YTiSbO6 (P312)
functional: r²SCANh, of the electrons alone, at long wavelengths
birefringence magnitude: 0.194
refractive index n: 2.017

Ag2SnTe2Se (Cmc21), (100) surface
functional: r²SCAN+rVV10
surface energy γ: 0.24 J m-2

Nb3Mo (Fm-3m)
functional: r²SCAN
minimum over directions of the phonon-limited resistivity ρ at 300 K (r2SCAN, with SOC correction if any): 11.61 μΩ cm

CoCu₂TeO₆ (Ibca, orthorhombic)
functional: r²SCAN+U+rVV10
remark: the magnetic order is undecided
net spin moment: 0.10 Bohr magnetons per atom

pyrochlore La2Ti2O7 (Fd-3m)
functional: r²SCAN
shear modulus of elasticity: 94 GPa
E: 243 GPa

SnK₂Te₅ (I4/mcm, tetragonal)
functional: r²SCAN+rVV10
ΔE_f: -0.65 eV per atom

kesterite ZnAg₂GeS₄ (I4̄, tetragonal), temperature: 300
functional: Boltzmann equation in PBEsol
directionally averaged lattice thermal conductivity κ_l at 300 K from the phonon BTE with PBEsol force constants: 1.00 W/(m·K)
lowest directional κ_L at 300 K from the PBEsol phonon Boltzmann transport equation: 0.89 W/(m·K)
PBEsol-BTE phonon thermal conductivity anisotropy factor (maximum/minimum) at T = 300 K: 1.18
PBEsol-BTE average phonon linewidth normalized by frequency at 300 K: 3.21 %
interband tunnelling share of κ_lat at 300 K (Boltzmann equation, PBEsol functional): 10.59 %

BiAsO₄ (I4₁/a, tetragonal)
functional: r²SCAN
net spin moment: 0.00 Bohr magnetons per atom

Zn₄MgS₅ (P3m1, trigonal)
functional: r²SCAN
density ρ: 3.67 g/cm³
energy above the convex hull of competing phases: 18 meV/atom
atomisation energy per atom: 3.34 eV per atom

UPb₂CaO₆ (P2₁/c, monoclinic), (001) surface plane
functional: r²SCAN
surface energy γ: 0.59 J m-2

HgCd2O3 (R-3m)
functional: r²SCAN
highest principal lattice thermal conductivity (LTC) at 300 K from an r2SCAN phonon BTE calculation: 6.96 W/(m·K)

InAuTe₂ (Ibam, orthorhombic)
functional: r²SCAN+rVV10
bulk modulus K: 23 GPa

GaAl2N3 (Cm), temperature: 300, grain: 100
functional: r²SCAN
highest principal lattice thermal conductivity (LTC) at 300 K from an r2SCAN phonon BTE calculation: 156.10 W/(m·K)
directionally averaged lattice thermal conductivity κ_l at 300 K for a monoisotopic composition (Peierls–Boltzmann equation, r2SCAN): 134.52 W/(m·K)
four-phonon (4ph) share of scattering among the phonons responsible for heat transport at 300 K from the Peierls–Boltzmann equation in r2SCAN: 2.0 %
mean free path above which phonons carry half of the heat at 300 K (Boltzmann transport, r²SCAN): 620.8 nm
a-axis lattice thermal conductivity at 300 K (r2SCAN, phonon BTE): 110.16 W/(m·K)
b-axis lattice thermal conductivity at 300 K from the Boltzmann transport equation with r2SCAN: 156.10 W/(m·K)

In₄AsP₃ (Amm2, orthorhombic)
functional: Boltzmann equation in r²SCAN+rVV10
relative coherence contribution to the lattice thermal conductivity at 300 K (BTE, r2SCAN): 0.22 %
ratio of maximum to minimum directional lattice thermal conductivity at 300 K from the Boltzmann transport equation with the r2SCAN functional: 1.12
lattice thermal conductivity along the least conductive direction at 300 K (BTE, r2SCAN): 33.14 W/(m·K)
mean relative phonon linewidth at 300 K (BTE, r2SCAN): 0.58 %
r²SCAN+rVV10 κ_l,avg at T = 300 K: 34.8 W/(m·K)

gamma-S3O9 (Pna21)
functional: r²SCAN+rVV10
V/N: 13.5 Å³ per atom
measured: volume = 14.34 Å³/atom (diffraction)

double perovskite YBa₂SbO₆
functional: HSE06, of the electrons alone, at long wavelengths
birefringence magnitude: 0.000
refractive index n: 1.949

Y5AlS4 (I4/m)
functional: r²SCAN
e-ph-limited resistivity at 300 K, minimised over current direction: 22.51 μΩ cm

MgHgS2 (P-4m2)
functional: r²SCAN
highest principal lattice thermal conductivity (LTC) at 300 K from an r2SCAN phonon BTE calculation: 3.03 W/(m·K)

AlCdSbSe (Pmn2₁, orthorhombic), temperature: 600, bands: hse06, carriers: holes, doping: 19
functional: AMSET without the carriers' screening of phonons (r²SCAN's bands fitted to HSE06's, with spin-orbit coupling)
AMSET thermopower at 600 K for 10¹⁹ cm⁻³ hole doping: 333 μV K⁻¹
AMSET-calculated p-type power factor maximized over carrier concentration at 600 K: 10.5 μW/(cm K²)
peak thermoelectric power factor (PF) for holes along the most favorable axis calculated with AMSET at 600 K: 24.8 μW/(cm K²)
p-type power factor anisotropy at 600 K (AMSET, best-axis peak over worst-axis value at the same doping): 105.2
p-type zT_max at 600 K for an assumed κ_lat: 0.50

SnGaCuSe₄ (I4̄, tetragonal), (100) surface plane
functional: r²SCAN
VBM depth below vacuum: 5.60 eV

Zn₃BaLi₉ (C2/m, monoclinic)
functional: r²SCAN
remark: the magnetic order is undecided
max. atomic moment: 0.12 μB
magnetisation μ_0M: 0.04 T
Fermi-level spin polarization magnitude: 1 %

Ti2AlN (P63/mmc), double counting: following, bands: r2scan, kelvin: 600, wavelength: 5000
functional: r²SCAN+DMFT at 600 K with no U on the anions
calculated paramagnetic-state gap in the dynamical mean-field theory calculation of optical properties: 0.0 eV
R(5000 nm) from DMFT: 92 %
optical absorption coefficient α at λ = 5000 nm (DMFT): 35.8 per μm
ratio of DMFT to DFT optical spectral weight up to 0.5 eV: 96 %
DMFT solar absorptance of a flat surface: 46.9 %
daylight transmittance of a 10 nm film of the metal from dynamical mean-field theory: 23 %
measured: Ti2AlN (MAX phase, P63/mmc): band gap = 0 eV (a metal, no gap)

Fe₂Si (P3̄m1, trigonal)
functional: r²SCAN
max. atomic moment: 2.83 μB
magnetisation μ_0M: 0.00 T
Fermi-level spin polarization magnitude: 0.00 %
energy of the lowest non-ferromagnetic order relative to the ferromagnetic state: -27 meV per magnetic atom

SnAl₂Ga₃La₃O₁₄ (P321, trigonal)
functional: a fit to the RPA's screening (on r²SCAN's bands)
range-separation parameter of the model dielectric function: 1.40 Å⁻¹